Calculated properties

| crystal | method | remark | result | experimental value |
|---|---|---|---|---|
| tarapacaite (CrK2O4) | RPBE | it relaxed far from the starting structure | volume per atom 19.8 A^3/atom | volume 16.84 Å³/atom (diffraction) |
| face-centered cubic Pb | r²SCAN+rVV10 | - | longitudinal sound velocity 2.37 km s⁻¹; shear sound velocity 1.02 km s⁻¹; ΘD 108 K | longitudinal speed of sound 1.96 km/s (298 K), transverse speed of sound 700 m/s (293 K), Debye temperature 88 K (fcc, 298 K) |